First-principles data

Compound & Space group & System & Functional & Result & measured \\
\hline
Li$_3$MnN$_2$ & Ibam, no. 72 & double counting: following, kelvin: 600 & PBEsol+DMFT at 600 K, paramagnetic & paramagnetic DMFT band gap 0.0 eV; largest long-lived local moment along one axis in paramagnetic DMFT 2.0 μB; maximum DMFT instantaneous local moment √⟨m_z²⟩ 2.67 μB & - \\
CaYRh$_2$O$_6$ & Amm2, no. 38 & double counting: following, kelvin: 600 & PBEsol+DMFT at 600 K, paramagnetic & paramagnetic DMFT band gap 0.0 eV; m*/m$_{band}$ (DMFT) 1.4; Sommerfeld parameter γ per f.u. in dynamical mean-field theory (DMFT) 16.7 mJ/(mol K²); largest long-lived local moment along one axis in paramagnetic DMFT 0.3 μB; maximum DMFT instantaneous local moment √⟨m_z²⟩ 1.24 μB & - \\
MnRhIr & P4/mmm, no. 123 & double counting: fixed, kelvin: 600 & PBEsol+DMFT at 600 K with a fixed double counting, paramagnetic & paramagnetic DMFT band gap 0.0 eV; largest long-lived local moment along one axis in paramagnetic DMFT 3.2 μB; maximum DMFT instantaneous local moment √⟨m_z²⟩ 3.46 μB & - \\
tetragonal Ag2MnGaTe4 & I-4 & double counting: fixed, kelvin: 600 & PBEsol+DMFT at 600 K with a fixed double counting, paramagnetic & paramagnetic DMFT band gap 0.0 eV; largest long-lived local moment along one axis in paramagnetic DMFT 4.2 μB; maximum DMFT instantaneous local moment √⟨m_z²⟩ 4.25 μB & - \\
MnFeBeB & Pmc21 & double counting: fixed, kelvin: 600 & PBEsol+DMFT at 600 K with a fixed double counting, paramagnetic & paramagnetic DMFT band gap 0.0 eV; largest long-lived local moment along one axis in paramagnetic DMFT 1.8 μB; maximum DMFT instantaneous local moment √⟨m_z²⟩ 2.50 μB & - \\
LiCo$_3$S$_4$ & I-42m, no. 121 & double counting: fixed, kelvin: 600 & PBEsol+DMFT at 600 K with a fixed double counting, paramagnetic & paramagnetic DMFT band gap 0.0 eV; m*/m$_{band}$ (DMFT) 2.4; Sommerfeld parameter γ per f.u. in dynamical mean-field theory (DMFT) 59.5 mJ/(mol K²); largest long-lived local moment along one axis in paramagnetic DMFT 1.1 μB; maximum DMFT instantaneous local moment √⟨m_z²⟩ 1.82 μB & - \\
Co$_2$Al$_3$F$_{15}$ & P2, no. 3 & double counting: following, kelvin: 600 & PBEsol+DMFT at 600 K, paramagnetic & paramagnetic DMFT band gap 3.9 eV; largest long-lived local moment along one axis in paramagnetic DMFT 3.8 μB; maximum DMFT instantaneous local moment √⟨m_z²⟩ 3.82 μB & - \\
orthorhombic KMnO2 & Pmmn & double counting: following, kelvin: 600 & PBEsol+DMFT at 600 K, paramagnetic & paramagnetic DMFT band gap 2.4 eV; largest long-lived local moment along one axis in paramagnetic DMFT 3.9 μB; maximum DMFT instantaneous local moment √⟨m_z²⟩ 4.00 μB & - \\
TiVMn & Imma, no. 74 & double counting: fixed, kelvin: 600 & PBEsol+DMFT at 600 K with a fixed double counting, paramagnetic & paramagnetic DMFT band gap 0.0 eV; m*/m$_{band}$ (DMFT) 1.2; Sommerfeld parameter γ per f.u. in dynamical mean-field theory (DMFT) 5.0 mJ/(mol K²); largest long-lived local moment along one axis in paramagnetic DMFT 0.1 μB; maximum DMFT instantaneous local moment √⟨m_z²⟩ 1.98 μB & - \\
Mg$_3$NiO$_4$ & Pm-3m, no. 221 & double counting: following, kelvin: 600 & PBEsol+DMFT at 600 K, paramagnetic & paramagnetic DMFT band gap 5.0 eV; largest long-lived local moment along one axis in paramagnetic DMFT 1.9 μB; maximum DMFT instantaneous local moment √⟨m_z²⟩ 1.91 μB & - \\
ThCo5 & P6/mmm & j: 1.15, double counting: fixed, kelvin: 600 & PBEsol+DMFT at 600 K with J = 1.15 eV and a fixed double counting, paramagnetic & paramagnetic DMFT band gap 0.0 eV; m*/m$_{band}$ (DMFT) 2.3; Sommerfeld parameter γ per f.u. in dynamical mean-field theory (DMFT) 90.8 mJ/(mol K²); largest long-lived local moment along one axis in paramagnetic DMFT 0.8 μB; maximum DMFT instantaneous local moment √⟨m_z²⟩ 1.65 μB & - \\
La$_2$Mn$_2$SiO$_7$ & P-42$_1$m, no. 113 & double counting: following, kelvin: 600 & PBEsol+DMFT at 600 K, paramagnetic & paramagnetic DMFT band gap 3.4 eV; largest long-lived local moment along one axis in paramagnetic DMFT 4.8 μB; maximum DMFT instantaneous local moment √⟨m_z²⟩ 4.78 μB & - \\
RbCuCl$_3$ & I4/mcm, no. 140 & double counting: following, kelvin: 600 & PBEsol+DMFT at 600 K, paramagnetic & paramagnetic DMFT band gap 0.0 eV; m*/m$_{band}$ (DMFT) 1.1; Sommerfeld parameter γ per f.u. in dynamical mean-field theory (DMFT) 2.2 mJ/(mol K²); largest long-lived local moment along one axis in paramagnetic DMFT 0.0 μB; maximum DMFT instantaneous local moment √⟨m_z²⟩ 0.57 μB & - \\
Sc$_2$VH$_6$ & Immm, no. 71 & double counting: fixed, kelvin: 600 & PBEsol+DMFT at 600 K with a fixed double counting, paramagnetic & paramagnetic DMFT band gap 0.0 eV; m*/m$_{band}$ (DMFT) 1.6; Sommerfeld parameter γ per f.u. in dynamical mean-field theory (DMFT) 17.7 mJ/(mol K²); largest long-lived local moment along one axis in paramagnetic DMFT 0.8 μB; maximum DMFT instantaneous local moment √⟨m_z²⟩ 1.97 μB & - \\
NiMnF$_4$ & I4$_1$md, no. 109 & double counting: following, kelvin: 600 & PBEsol+DMFT at 600 K, paramagnetic & paramagnetic DMFT band gap 6.5 eV; largest long-lived local moment along one axis in paramagnetic DMFT 4.9 μB; maximum DMFT instantaneous local moment √⟨m_z²⟩ 4.92 μB & - \\
GdFeC$_2$ & Amm2, no. 38 & - & PBEsol+DMFT at 600 K with a fixed double counting, paramagnetic & paramagnetic DMFT band gap 0.0 eV; m*/m$_{band}$ (DMFT) 1.6; Sommerfeld parameter γ per f.u. in dynamical mean-field theory (DMFT) 13.1 mJ/(mol K²); DMFT instantaneous local magnetic moment 1.87 μB; DMFT local moment m$_{loc}$ on long timescales 0.6 μB & - \\
MoMnSi & Amm2, no. 38 & double counting: fixed, kelvin: 600 & PBEsol+DMFT at 600 K with a fixed double counting, paramagnetic & paramagnetic DMFT band gap 0.0 eV; m*/m$_{band}$ (DMFT) 2.1; Sommerfeld parameter γ per f.u. in dynamical mean-field theory (DMFT) 18.8 mJ/(mol K²); largest long-lived local moment along one axis in paramagnetic DMFT 1.3 μB; maximum DMFT instantaneous local moment √⟨m_z²⟩ 2.32 μB & - \\
La2NiRuO6 & P21/c & double counting: following, kelvin: 1200 & PBEsol+DMFT at 1200 K, paramagnetic & paramagnetic DMFT band gap 0.4 eV; largest long-lived local moment along one axis in paramagnetic DMFT 1.8 μB; maximum DMFT instantaneous local moment √⟨m_z²⟩ 2.05 μB & - \\
Ca$_2$Rh$_3$O$_7$ & C2/m, no. 12 & double counting: following, kelvin: 600 & PBEsol+DMFT at 600 K, paramagnetic & paramagnetic DMFT band gap 0.2 eV; largest long-lived local moment along one axis in paramagnetic DMFT 0.8 μB; maximum DMFT instantaneous local moment √⟨m_z²⟩ 1.40 μB & - \\
NiAs-type CoS & - & double counting: fixed, kelvin: 600 & PBEsol+DMFT at 600 K with a fixed double counting, paramagnetic & paramagnetic DMFT band gap 0.0 eV; m*/m$_{band}$ (DMFT) 1.9; Sommerfeld parameter γ per f.u. in dynamical mean-field theory (DMFT) 7.5 mJ/(mol K²); largest long-lived local moment along one axis in paramagnetic DMFT 0.5 μB; maximum DMFT instantaneous local moment √⟨m_z²⟩ 1.49 μB & - \\
Fe(OH)$_3$·H$_2$O & Pc, no. 7 & double counting: following, kelvin: 600 & PBEsol+DMFT at 600 K, paramagnetic & paramagnetic DMFT band gap 4.5 eV; largest long-lived local moment along one axis in paramagnetic DMFT 4.7 μB; maximum DMFT instantaneous local moment √⟨m_z²⟩ 4.76 μB & - \\
CoNi & R-3m, no. 166 & u: 6.5, double counting: fixed, kelvin: 600 & PBEsol+DMFT at 600 K with U = 6.5 eV and a fixed double counting, paramagnetic & paramagnetic DMFT band gap 0.0 eV; m*/m$_{band}$ (DMFT) 1.9; Sommerfeld parameter γ per f.u. in dynamical mean-field theory (DMFT) 27.8 mJ/(mol K²); largest long-lived local moment along one axis in paramagnetic DMFT 0.7 μB; maximum DMFT instantaneous local moment √⟨m_z²⟩ 1.62 μB & - \\
C16 Zr$_2$Fe & - & double counting: fixed, kelvin: 600 & PBEsol+DMFT at 600 K with a fixed double counting, paramagnetic & paramagnetic DMFT band gap 0.0 eV; m*/m$_{band}$ (DMFT) 1.5; Sommerfeld parameter γ per f.u. in dynamical mean-field theory (DMFT) 20.3 mJ/(mol K²); largest long-lived local moment along one axis in paramagnetic DMFT 0.8 μB; maximum DMFT instantaneous local moment √⟨m_z²⟩ 1.95 μB & Zr2Fe (I4/mcm): band gap 0 eV (a metal, no gap) \\
BaNi$_2$Ge & Pmmn, no. 59 & double counting: fixed, kelvin: 600 & PBEsol+DMFT at 600 K with a fixed double counting, paramagnetic & paramagnetic DMFT band gap 0.0 eV; m*/m$_{band}$ (DMFT) 1.2; Sommerfeld parameter γ per f.u. in dynamical mean-field theory (DMFT) 6.2 mJ/(mol K²); largest long-lived local moment along one axis in paramagnetic DMFT 0.1 μB; maximum DMFT instantaneous local moment √⟨m_z²⟩ 0.95 μB & - \\